When a two-dimensional crystal of ordered GaSe$_{0.5}$S$_{0.5}$ is calculated with LDA (remark: without LO-TO splitting), the top optical phonon is 345 cm⁻¹. We ran Stillinger-Weber (force field) on wurtzite GaN (P63mc) (+1.2% uniaxial strain along [1-100]) (remark: without LO-TO splitting) and found that its top optical phonon is 863 cm⁻¹. In the lab, unstrained GaN (P63mc) shows a highest zone-centre phonon of 692 cm⁻¹ (300 K, inelastic x-ray scattering). When Al$_{4}$CuPt$_{3}$ (R3, no. 146) is calculated with EAM (force field) (remark: without LO-TO splitting), the top optical phonon is 313 cm⁻¹. When Cs2NaYCl6 (Fm-3m) is calculated with PBEsol (remark: without LO-TO splitting), the top optical phonon is 286 cm⁻¹. Experiment gives it a highest zone-centre phonon of 285 cm⁻¹ (Raman spectroscopy). We ran PBE on BiKTe$_{2}$ (R$\bar{3}$m, no. 166) (+1.6% isotropic strain within the (0001) plane) (remark: without LO-TO splitting) and found that its top optical phonon is 118 cm⁻¹. When AlGaSc$_{2}$O$_{6}$ (P$\bar{6}$m2, no. 187) is calculated with SevenNet-0 (machine-learned potential) (remark: without LO-TO splitting), the top optical phonon is 744 cm⁻¹. We ran rVV10 on SnGeBi4Se8 (C2/m) (remark: without LO-TO splitting) and found that its top optical phonon is 169 cm⁻¹. We ran PBE+D3(BJ) on W2MoReS8 (Pmm2) (remark: without LO-TO splitting) and found that its top optical phonon is 432 cm⁻¹. When BTO (BaTiO$_{3}$) (Amm2, no. 38) (+1.5% isotropic strain within the (001) plane) is calculated with PBE (remark: without LO-TO splitting), the top optical phonon is 545 cm⁻¹. When unstrained BaTiO3 (Amm2) is measured, the highest zone-centre phonon is 532 cm⁻¹ (Raman scattering). We ran PET-OMat-S (machine-learned potential) on Mg$_{5}$HgSe$_{2}$Te$_{4}$ (P3m1, no. 156) (remark: without LO-TO splitting) and found that its top optical phonon is 298 cm⁻¹. We ran GFN1-xTB (tight binding) on gallium phosphide (GaP) (-2% uniaxial deformation along [110]) (remark: without LO-TO splitting) and found that its top optical phonon is 312 cm⁻¹. When unstrained GaP (F-43m) is measured, the highest zone-centre phonon is 364.2 cm⁻¹ (far-infrared ellipsometry). When argutite (germania) (P = 16 GPa) is calculated with LDA (remark: without LO-TO splitting), the top optical phonon is 917 cm⁻¹. Experimentally, GeO2 (rutile, P42/mnm) at ambient pressure has a highest zone-centre phonon of 870 cm⁻¹ (single crystal, nonpolarized backscattering Raman). When Sn$_{2}$SrCaO$_{6}$ (P4/mmm, no. 123) (P = 8 GPa) is calculated with PET-OMAD-S (machine-learned potential) (remark: without LO-TO splitting), the top optical phonon is 867 cm⁻¹. We ran PBE on 2H-AgGaO$_{2}$ (remark: without LO-TO splitting) and found that its top optical phonon is 651 cm⁻¹. When AgGaO2 (3-layer polytype, R-3m) is measured, the highest zone-centre phonon is 674 cm⁻¹ (powder, Raman). We ran PBE on B2 RuTi (remark: without LO-TO splitting) and found that its top optical phonon is 218 cm⁻¹. When hafnium ditelluride (HfTe$_{2}$) (P$\bar{3}$m1, no. 164) (-2% isotropic strain within the (0001) plane) is calculated with rev-vdW-DF2 (remark: without LO-TO splitting), the top optical phonon is 183 cm⁻¹. When PtZrS$_{4}$ (C2/m, no. 12) (+0.8% uniaxial deformation along [001]) is calculated with rVV10 (remark: without LO-TO splitting), the top optical phonon is 329 cm⁻¹. When Sn$_{2}$CGe (P3m1, no. 156) is calculated with PBE (remark: without LO-TO splitting), the top optical phonon is 584 cm⁻¹. When Al$_{3}$ScO$_{6}$ (Cm, no. 8) is calculated with PBEsol (remark: without LO-TO splitting), the top optical phonon is 791 cm⁻¹. When TiSiC$_{2}$ (P3m1, no. 156) (-1% uniaxial deformation along [0001]) is calculated with PBE (remark: without LO-TO splitting), the top optical phonon is 799 cm⁻¹. When Nb$_{2}$CSn MAX phase (P6$_{3}$/mmc, no. 194) is calculated with PBE (remark: without LO-TO splitting), the top optical phonon is 625 cm⁻¹. When Zn$_{2}$La (P6/mmm, no. 191) is calculated with PBEsol (remark: without LO-TO splitting), the top optical phonon is 168 cm⁻¹. We ran MACE-MPA-0 (machine-learned potential) on ordered Hg$_{0.5}$Mg$_{0.5}$Se (P3m1, no. 156) (remark: without LO-TO splitting) and found that its top optical phonon is 248 cm⁻¹. When ScInNP (P3m1, no. 156) (keeping the InScNAs lattice) is calculated with PET-OMat-S (machine-learned potential) (remark: without LO-TO splitting), the top optical phonon is 421 cm⁻¹.